MACE-MPA-0 (machine-learned potential) run on YLuS3 (R32) finished: cell volume per atom = 24.7 Å³/atom
GGA-PBEsol run on RuCoSi₂ (P2₁, #4) finished: cell volume per atom = 11.9 Å³/atom
GGA-PBE run on Zr₂TiMoSi₈ (P2, #3) finished: cell volume per atom = 15.2 Å³/atom
GGA-PBE run on WHfO₄ (P4̄2₁m, #113) finished: cell volume per atom = 12.2 Å³/atom
PET-OMat-S (machine-learned potential) run on TiCoSi (P-62m) finished: cell volume per atom = 13.0 Å³/atom
MS2 run on Al₅GaAs₆ (P31m, #157) finished: cell volume per atom = 23.0 Å³/atom
PET-OMat-S (machine-learned potential) run on copper finished: cell volume per atom = 11.8 Å³/atom; vs experimental value: volume = 11.83 Å³/atom (diffraction)
SevenNet-l3i5 (machine-learned potential) run on InScAl₂O₆ (R3, #146) finished: cell volume per atom = 10.3 Å³/atom
MACE-MPA-0 (machine-learned potential) run on FeCo₂Ni₂Pd₃ (Pm, #6) finished: cell volume per atom = 13.0 Å³/atom
SevenNet-0 (machine-learned potential) run on Mg₂CdZn₃O₆ (C2, #5) finished: cell volume per atom = 13.1 Å³/atom
SevenNet-l3i5 (machine-learned potential) run on K₄Pb₂P₂BrCl (Immm, #71) (remark: doubtful: it relaxed to a cell whose proportions differ from the given one's by over 8%) finished: cell volume per atom = 35.7 Å³/atom
PET-OMat-S (machine-learned potential) run on Ti3Al2N5 (C2/m) finished: cell volume per atom = 9.2 Å³/atom
DFT-LDA run on Mg3Al4 (C2/m) finished: cell volume per atom = 18.1 Å³/atom
MACE-MPA-0 (machine-learned potential) run on HfZr₃O₈ (C222, #21) finished: cell volume per atom = 14.8 Å³/atom
SevenNet-0 (machine-learned potential) run on fluorite-type cobalt disilicide (Fm3̄m, #225) finished: cell volume per atom = 12.9 Å³/atom; vs experimental value: volume = 12.87 Å³/atom (diffraction)
SevenNet-0+D3(BJ) (machine-learned potential) run on Cs3RbH4 (Pm-3m) finished: cell volume per atom = 30.2 Å³/atom
GGA-PBEsol run on SnSb (I-4m2) finished: cell volume per atom = 27.7 Å³/atom; vs experimental value: SnSb (Fm-3m): volume = 28.79 Å³/atom (diffraction)
MACE-MPA-0 (machine-learned potential) run on Pb₂HfTiO₆ (Amm2, #38) finished: cell volume per atom = 14.0 Å³/atom
r²SCAN run on Zr₃NbMoWN₆ (Cm, #8) finished: cell volume per atom = 11.5 Å³/atom
GGA-PBEsol run on MgLa2TiO6 (P21/c) finished: cell volume per atom = 12.1 Å³/atom; vs experimental value: volume = 12.10 Å³/atom (diffraction)
GGA-PBEsol run on tantalum monocarbide (F4̄3m, #216) finished: cell volume per atom = 13.8 Å³/atom; vs experimental value: TaC (Fm-3m): volume = 11.04 Å³/atom (diffraction)
SevenNet-0 (machine-learned potential) run on MgZn₃O₄ (R3m, #160) finished: cell volume per atom = 12.4 Å³/atom
PET-OMat-S (machine-learned potential) run on NiSeS (P2₁/c, #14) finished: cell volume per atom = 16.3 Å³/atom
GGA-PBEsol run on K₅SrCaP₃ (I4̄m2, #119) finished: cell volume per atom = 31.7 Å³/atom
GGA-PBEsol run on niobium tetratelluride (P4/mcc, #124) finished: cell volume per atom = 28.6 Å³/atom; vs experimental value: volume = 27.67 Å³/atom (diffraction)
PET-OMAD-S (machine-learned potential) run on Pd₁₂ZrGe₂Si₃ (P6̄, #174) finished: cell volume per atom = 14.5 Å³/atom
PET-OMat-S (machine-learned potential) run on In₂Ga₃AlP₆ (Pm, #6) finished: cell volume per atom = 22.6 Å³/atom
PET-OMat-S (machine-learned potential) run on GdYGe₂ (Amm2, #38) finished: cell volume per atom = 23.5 Å³/atom
GGA-PBE run on Zn₄TeS₃ (P4̄3m, #215) finished: cell volume per atom = 22.3 Å³/atom
PET-MAD-S 1.6 (machine-learned potential) run on Hg₃S₂Te (P3m1, #156) finished: cell volume per atom = 29.1 Å³/atom
rigid-ion Morse (force field) run on Zr₂GeSiO₈ (P2/m, #10) finished: cell volume per atom = 10.8 Å³/atom
DFT-LDA run on Sb6Te5Se (P3m1) finished: cell volume per atom = 30.2 Å³/atom